Computed values

r2SCAN meta-GGA gives AlB$_{3}$N$_{4}$ (P$\bar{4}$m2, No. 115) (+1.5% uniaxial deformation along [110]) an atomic volume of 7.0 A^3/atom.
HSE06 hybrid DFT predicts that CaMgAgAu (Cm, No. 8) has an atomic volume of 23.0 A^3/atom.
HISS predicts that WV$_{3}$C$_{4}$ (Pmm2, No. 25) has an atomic volume of 9.2 A^3/atom.
SCAN predicts that L21 HfRu$_{2}$Sn has an atomic volume of 16.1 A^3/atom.
GGA-PBEsol predicts that gamma-copper(I) iodide has an atomic volume of 26.2 A^3/atom. In experiments on it, the volume is 29.08 Å³/atom (diffraction).
OFR2 gives ZrTiCo$_{2}$Si$_{2}$ (Imma, No. 74) an atomic volume of 13.9 A^3/atom.
PET-OMat-S (machine-learned potential) predicts that TaPt$_{3}$Zn$_{2}$ (P4/mmm, No. 123) has an atomic volume of 15.3 A^3/atom.
rMS-RPBEl predicts that Ti$_{2}$VC$_{3}$ (Immm, No. 71) has an atomic volume of 9.8 A^3/atom.
DFT-LDA predicts that WNi2 (P6/mmm) has an atomic volume of 11.7 A^3/atom.
HSE12+SOC gives HfNb$_{2}$TaN$_{4}$ (P3m1, No. 156) an atomic volume of 10.7 A^3/atom.
r2SCAN50 gives Cu$_{2}$CdSnSSe$_{3}$ (Cm, No. 8) an atomic volume of 23.6 A^3/atom.
SevenNet-l3i5 (machine-learned potential) predicts that CuSc$_{2}$O (R3m, No. 160) (remark: doubtful: it relaxed to a cell whose proportions differ from the given one's by over 8%) has an atomic volume of 15.7 A^3/atom.